## Nb1 Sc1 Se4 [#187], under biaxial strain of +1.2% in the (0001) plane
PBE+D3(BJ) results
remark: doubtful
strain energy Es: 2.566 meV atom⁻¹

## Mg2ZnO3 [I4/mmm], -1.6% uniaxial strain along [100]
rigid-ion Morse (force field) results
remark: without LO-TO splitting
highest optical phonon frequency at Γ: 653 cm-1

## MnZn2Ta2O8 [C2/c]
PBE+U results
magnetic moment: 0.00 μB/atom

## Fe1 Mn1 Ni6 [#123]
BLYP results
DOS near EF (about ±0.4 eV): 0.842 states/eV per atom
spin polarization near EF: -22.74 %
largest local magnetic moment (spin contribution): 3.074 μ_B

## Pt6CoNiSi8 [Cm], +1% biaxial strain in the (001) plane
DFT (PBEsol) results
cell volume per atom: 14.2 Å3/atom

## Te1 Y1 [#187], under biaxial strain of +2.25% in the (0001) plane
DFT (PBE) results
cell volume per atom: 30.3 Å3/atom
experiment: unstrained Te1 Y1 (Fm-3m): volume 28.57 Å³/atom (diffraction)

## CrTiNbN3 [P3m1], -3% biaxial strain in the (0001) plane
PET-OMat-S (machine-learned potential) results
cell volume per atom: 9.5 Å3/atom

## In3GaTe2Se2 [P3m1], +1.6% biaxial strain in the (0001) plane, other dimensions held
PBE+D3(BJ) results
strain energy Es: 3.361 meV atom⁻¹
mean in-plane stress (negative in compression): 1.140 GPa

## NaCl-type InAs
DFT-LDA results
cell volume per atom: 22.4 Å3/atom
experiment: InAs (F-43m): volume 27.79 Å³/atom (diffraction)

## Au3 Fe2 Ni3 [#115]
EAM (force field) results
lowest optical-branch frequency at the BZ center (negative for an imaginary mode): 72.33 cm-1

## Ir1 Ni1 Pt2 Si4 [#6]
PET-OMat-S (machine-learned potential) results
lowest optical-branch frequency at the BZ center (negative for an imaginary mode): 63.90 cm-1

## GeCO4 [P4/nbm]
DFT (PBE) results
remark: doubtful
DOS near EF (about ±0.4 eV): 0.384 states/eV per atom

## Ag1 F3 Hg2 [#164]
SevenNet-0 (machine-learned potential) results
remark: without LO-TO splitting
highest optical phonon frequency at Γ: 281 cm-1

## C1 Ge1 Si2 [#115], under uniaxial strain of -1.6% in the [110] direction
rSCAN results
DOS near EF (about ±0.2 eV): 0.197 states/eV per atom
mean Fermi velocity ⟨vF⟩: 5.214 10⁵ m/s

## Fe3 Na3 O8 Pt1 [#166]
PET-OMat-S (machine-learned potential) results
remark: not the ground state
lowest optical-branch frequency at the BZ center (negative for an imaginary mode): 115.2 cm-1

## GeSi2O6 [C222]
PBE0@PBE results
calculated smallest direct gap: 7.016 eV

## 33R-SiC, under uniaxial strain of +1% in the [1-100] direction, other dimensions fixed
DFT (PBE) results
remark: doubtful: the k-points may have missed a band edge, or a crossing of bands
electron band mass: 0.50 m_0
experiment: unstrained SiC (α, wurtzite, P63mc): electron mass 0.6 m_e

## Hf1 Pb1 S3 [#62], under uniaxial strain of -1.5% in the [010] direction
DFT (PBE) results
maximum distance from S to its first-shell neighbors: 2.722 Å
average transverse strain: 0.439 %

## Ga [I-43d], +1% biaxial strain in the (111) plane
PET-OMAD-S (machine-learned potential) results
strain energy Es: -2.019 meV atom⁻¹
mean in-plane stress (negative in compression): -0.245 GPa

## In3Ga5TeSe7 [Cm], +2.4% biaxial strain in the (100) plane, other dimensions held
PBE+D3(BJ) results
strain energy Es: 8.324 meV atom⁻¹
mean in-plane stress (negative in compression): 2.074 GPa

## O6 Ru1 Sr2 Zr1 [#87]
DFT (PBEsol) results
remark: doubtful: it includes the strain energy of another functional's geometry
ΔEf: -2.64 eV per atom

## wurtzite GaP [#186], under biaxial strain of +3% in the (11-20) plane
DFT-LDA results
calculated band gap Eg: 0.97 eV
experiment: GaP (P63mc): band gap 2.19 eV (nanostructure, film, 10 K, photoluminescence excitation)

## Zr3Al [Pm-3n]
rVV10 results
calculated band gap Eg: 0.00 eV
experiment: Zr3Al (Pm-3m): band gap 0 eV (a metal, no gap)

## N3 Nb1 Ta2 [#174]
r2SCAN meta-GGA results
remark: doubtful
DOS near EF (about ±0.2 eV): 0.096 states/eV per atom

## Re1 Te2 [#205]
DFT-LDA results
cell volume per atom: 22.6 Å3/atom

## La2 O6 Sc1 Ti1 [#123], at a pressure of 4 GPa
DFT (PBE) results
DOS near EF (about ±0.2 eV): 0.412 states/eV per atom
spin polarization near EF: 16.80 %

## S4 Sb1 V1 [#194], ferromagnetic (0001) sheets with alternating magnetization
DFT-LDA results
magnetic moment: 0.00 μB/atom

## Ge7 Ir3 [#229], under uniaxial strain of +1% in the [001] direction
r2SCAN meta-GGA results
cell volume per atom: 16.6 Å3/atom

## As1 Cd2 Cl1 [#187]
revTPSS results
DOS near EF (about ±0.2 eV): 0.259 states/eV per atom
mean Fermi velocity ⟨vF⟩: 3.693 10⁵ m/s

## Sn1 Te1 [#225], at the lattice parameters of GeTe
DFT (PBEsol) results
B0: 101 GPa
experiment: unstrained Sn1 Te1 (cubic, Fm-3m): bulk modulus 43.5 GPa (300 K)

## Ge2 Sc2 Te5 [#164], under uniaxial strain of -3.6% in the [0001] direction
vdW-DF-C09 results
calculated band gap Eg: 0.56 eV

## B1 Ga1 Sb1 Ti6 [#174]
SevenNet-0 (machine-learned potential) results
remark: without LO-TO splitting
highest optical phonon frequency at Γ: 475 cm-1